| crystal | symmetry | case | experimental value | functional | remark | result |
|---|---|---|---|---|---|---|
| orthorhombic GeSn₆C | #38 | - | - | PET-MAD-S 1.6 (machine-learned potential) | - | elastic-constant Debye temperature T_D 197.3 K |
| BaLuAgS3 | Cmcm | -1% biaxial strain in the (001) plane | - | r2SCAN | - | d_max from Ag to its first coordination shell 2.509 Å; ε_zz (z normal to the (001) plane) 0.529 % |
| tetragonal Nb₇Mo | #139 | - | - | HSE06 | - | enthalpy of formation 0.0 eV/atom |
| rhombohedral AgCu₈ | #148 | - | - | r2SCAN | - | enthalpy of formation 0.1 eV/atom |
| tetragonal Hf₂Ir₂Co₂InGa | #115 | - | - | PBEsol | - | magnetization M 0.2 μB/atom |
| monoclinic InB₃N₄ | #8 | - | - | PET-OMat-S (machine-learned potential) | - | V/N 9 Å3/atom |
| triclinic C₉H₆FNO₃S | #2 | - | - | HSE06+D3 | doubtful | hole conductivity effective mass (directional harmonic mean) 3.784 m0 |
| CoNi2Ge | P4/mmm | - | - | LDA | - | minimum optical phonon frequency ω_min at the Γ point (imaginary modes negative) 174.8 cm⁻¹ |
| tetragonal Pd₆NiSn | #123 | - | - | LDA (VWN) | - | mean density of states in a window of roughly ±0.2 eV centred on E_F 1.363 states/eV per atom |
| orthorhombic Zr₆MoCu | #47 | - | - | MACE-MPA-0 (machine-learned potential) | - | enthalpy of formation 0.0 eV/atom |
| cubic MgNbFeAl | #216 | - | - | PET-OMat-S (machine-learned potential) | - | minimum optical phonon frequency ω_min at the Γ point (imaginary modes negative) 193.1 cm⁻¹ |
| C14H14N4O4 | P-1 | - | volume 9.93 Å³/atom (298 K, diffraction) | PET-OMAD-S+D3(BJ) (machine-learned potential) | - | V/N 9 Å3/atom |
| rhombohedral MnPtTe | #160 | -1.5% strain along the [11̄00] axis, no transverse cell relaxation | - | r2SCAN | - | average nearest-neighbor distance 2.706 Å; d_min(Pt–first shell) 2.706 Å; d_max from Pt to its first coordination shell 2.736 Å |
| tetragonal Pb₂Ca₂Sb₂Se | #139 | - | - | SevenNet-0 (machine-learned potential) | doubtful: it relaxed to a cell whose proportions differ from the given one's by over 8% | V/N 35 Å3/atom |
| AlB2-type HfB₂ | #191 | +3% strain along the [11̄00] axis, no transverse cell relaxation | - | r2SCAN | - | mean density of states in a window of roughly ±0.2 eV centred on E_F 0.104 states/eV per atom; strain energy E_s 16.12 meV atom⁻¹; axial stress under uniaxial loading (tensile positive) 16.93 GPa |
| CuBGe4N4 | P-43m | - | - | PBEsol | without LO-TO splitting | highest-frequency Γ mode without LO–TO splitting 1098 cm⁻¹ |
| rhombohedral InGa₄PAs₄ | #160 | under 4 GPa pressure | - | PET-OMAD-S (machine-learned potential) | - | V/N 22 Å3/atom |
| orthorhombic Ga₄AlB₃N₈ | #25 | - | - | r²SCAN0 | - | calculated min. direct gap 5.219 eV |
| cubic HfZr₃Co₄Pd₄In₄ | #215 | lattice parameters set to HfZr₃Co₄Ni₄In₄ values | - | r2SCAN | - | magnetization M 0.4 μB/atom |
| trigonal KYFeCl₆ | #149 | - | - | WC | - | magnetization M 0.4 μB/atom |
| Zr2Ni3Si4 | P-3m1 | - | - | MACE-MPA-0 (machine-learned potential) | - | enthalpy of formation -0.4 eV/atom |
| BaSr2Bi2O6 | I4/mmm | - | - | r2SCAN | - | V/N 18 Å3/atom |
| TiMo3 | Fm-3m | +3% biaxial strain in the (111) plane | - | BEEF-vdW | - | V/N 16 Å3/atom |
| tetragonal TaMnCo₂ | #123 | 120-degree spiral spin configuration | - | LDA | - | V/N 12 Å3/atom |